Simulation summary

PBEsol run on LiLuS2 [R-3m] finished: bulk modulus B = 55 GPa
PBEsol run on Mg4Zn2S4TeSe [Cm] finished: bulk modulus B = 57 GPa
PET-OMat-S+D3(BJ) (machine-learned potential) run on CsCuTe [P63/mmc] finished: bulk modulus B = 30 GPa
PBEsol run on Ba2AgCuAs2 [P-6m2] finished: bulk modulus B = 56 GPa
MACE-MPA-0 (machine-learned potential) run on BaPtZn2 [R-3m] finished: bulk modulus B = 49 GPa
PBEsol run on KLaPbF6 [P3] finished: bulk modulus B = 57 GPa
AFQMC run on PbSiO3 [Pm-3m] finished: bulk modulus B = 231 GPa; vs measured: PbSiO3 (P2/c): bulk modulus = 52 GPa (synchrotron X-ray diffraction in a diamond anvil cell with helium)
N12 run on In2Al5As4Sb3 [R3m] finished: bulk modulus B = 58 GPa
vdW-DF2 run on LuSbO4 [I41/a] (remark: doubtful: the cell is unstable against strain in DFT) finished: bulk modulus B = 129 GPa
PET-OMat-S (machine-learned potential) run on CsLi2AsBr6 [R-3] finished: bulk modulus B = 11 GPa
PBEsol run on Mg2CoZn2Ag [C2/m] finished: bulk modulus B = 98 GPa
PBEsol run on Ca2La4Ge2ON [I4/mmm] finished: bulk modulus B = 74 GPa
r2SCAN+rVV10 run on Hf2TaS3Te3 [P3m1] finished: bulk modulus B = 33 GPa
PET-MAD-S 1.6 (machine-learned potential) run on Ca2AuO2I [R-3m] finished: bulk modulus B = 57 GPa
PBEsol run on Zn4STe3 [P3m1] finished: bulk modulus B = 54 GPa
PBEsol run on Li2BaSnO4 [I-42m] finished: bulk modulus B = 74 GPa
PET-OMat-S (machine-learned potential) run on RuPd3 [Pm-3m] finished: bulk modulus B = 179 GPa
PBEsol run on Al5P4As [I-4] finished: bulk modulus B = 84 GPa
HSE06 run on LaAgMgGa4 [P4/mmm] finished: bulk modulus B = 61 GPa
MACE-MPA-0 (machine-learned potential) run on Rb2Ag2TiSe4 [C222] finished: bulk modulus B = 19 GPa
PBEsol run on Ti2Ir2RhPt3 [Fmmm] finished: bulk modulus B = 289 GPa
PBEsol run on TaNbMn [Ima2] finished: bulk modulus B = 214 GPa
PET-OMat-S+D3(BJ) (machine-learned potential) run on RbHgInBr6 [P312] finished: bulk modulus B = 14 GPa
PBEsol run on NaGaH4 [F-43m] finished: bulk modulus B = 15 GPa